Simulation summary

DFT (PBE) gives Fe5 Pt2 Ru1 [Cmmm] a volume of 13.2 Å^3/atom.

PET-MAD-S 1.6+D3(BJ) (machine-learned potential) predicts that Al1 As4 B3 [Imm2] (remark: doubtful: it relaxed to a cell whose proportions differ from the given one's by over 8%) has a volume of 20.2 Å^3/atom.

DFT (PBEsol) predicts that CuInO2 [P4mm] (remark: doubtful) has a volume of 11.8 Å^3/atom. When CuInO2 (R-3m) is measured, the volume is 13.60 Å³/atom (diffraction).

DFT (PBEsol) gives Cd1 Pb1 Se2 [R-3m] a volume of 25.2 Å^3/atom.

DFT-LDA predicts that Al1 Ga1 P2 [P-4m2] has a volume of 20.1 Å^3/atom.

DFT-LDA gives Al1 Ga2 N3 [Immm] a volume of 8.8 Å^3/atom.

RPBE gives Al1 Ga1 N2 [P3m1] (+1.5% (10-10) biaxial strain) a volume of 11.7 Å^3/atom.

DFT (PBE) predicts that zincblende zirconium carbide [F-43m] has a volume of 16.4 Å^3/atom. When ZrC (Fm-3m) is measured, the volume is 12.98 Å³/atom (298 K, diffraction).

AM05 gives Cd1 Ge1 Lu1 [P63mc] (remark: doubtful) a volume of 20.5 Å^3/atom.

DFT (PBE) predicts that Al1 Ga5 N6 [Cm] (at 5 GPa) has a volume of 11.3 Å^3/atom.

PET-OMat-S (machine-learned potential) gives In2 N4 Sc1 Y1 [Pmm2] a volume of 13.1 Å^3/atom.

DFT (PBEsol) gives CdZn2S3 [Imm2] (+0.5% biaxial strain in the (100) plane) a volume of 21.3 Å^3/atom.

MACE-MPA-0 (machine-learned potential) predicts that MnP-type iron arsenide [Pnma] (-2.4% (010) biaxial strain) has a volume of 12.9 Å^3/atom. Experiment gives unstrained FeAs (Pnma) a volume of 13.81 Å³/atom (diffraction).

CHGNet 0.3.0 (machine-learned potential) gives Co1 La2 O6 Sn1 [Fm-3m] a volume of 13.1 Å^3/atom.

MACE-MPA-0 (machine-learned potential) gives Ge4 Ir3 La2 Mn3 [P2/m] (+0.75% (001) biaxial strain) a volume of 17.9 Å^3/atom.

MACE-MPA-0 (machine-learned potential) predicts that Ruddlesden–Popper Sr2FeO3F has a volume of 14.6 Å^3/atom. Measurements on it find a volume of 13.95 Å³/atom (diffraction).

DFT (PBEsol) gives molybdenum phosphide [P-6m2] a volume of 14.1 Å^3/atom. As measured, it has a volume of 14.35 Å³/atom (diffraction).

RPBE gives cubic Laves phase CaPd2 a volume of 20.0 Å^3/atom.

GFN1-xTB (tight binding) gives As2 Ga5 P2 Sb1 [Cm] (-3% (001) biaxial strain) a volume of 23.4 Å^3/atom.

MACE-MPA-0 (machine-learned potential) gives Ge5 Si9 [R3m] (-3% (0001) biaxial strain) a volume of 20.4 Å^3/atom.

DFT (PBEsol) gives In3AlAs4 [Cm] (-1.5% biaxial strain in the (001) plane) a volume of 26.2 Å^3/atom.

r2SCAN meta-GGA gives Ca1 Ga1 Li1 [P-6m2] (-0.8% (0001) biaxial strain) a volume of 23.0 Å^3/atom.

DFT (PBEsol) predicts that Sn3SiO8 [P2] has a volume of 10.8 Å^3/atom.

vdW-DF2 gives carbon [R-3m] (+2.4% (0001) biaxial strain) a volume of 9.6 Å^3/atom. In the lab, unstrained C (Fd-3m) shows a volume of 5.67 Å³/atom (diffraction).

PET-MAD-S 1.6 (machine-learned potential) predicts that PbZnSeTe [R3m] has a volume of 29.2 Å^3/atom.

rev-vdW-DF2 predicts that Cu1 O2 Sn1 [P4mm] has a volume of 16.0 Å^3/atom.

SevenNet-0 (machine-learned potential) gives O4 Si1 Sn1 [P63] a volume of 20.1 Å^3/atom.

DFT (PBEsol) gives SbAlPAs [Pmm2] a volume of 21.3 Å^3/atom.

PET-OMAD-S (machine-learned potential) predicts that Mg2 O2 Sb1 Y1 [I4/mmm] (at 4 GPa) has a volume of 15.6 Å^3/atom.

DFT (PBEsol) gives Au2 K1 Li1 [P4/mmm] (at 2 GPa) a volume of 19.0 Å^3/atom.

DFT (PBE) gives FeNi [R-3m] a volume of 11.4 Å^3/atom. Measurements on FeNi (P4/mmm) find a volume of 11.49 Å³/atom (diffraction).

rev-vdW-DF2 predicts that C1 O1 Pb1 Sn1 [P3m1] has a volume of 19.2 Å^3/atom.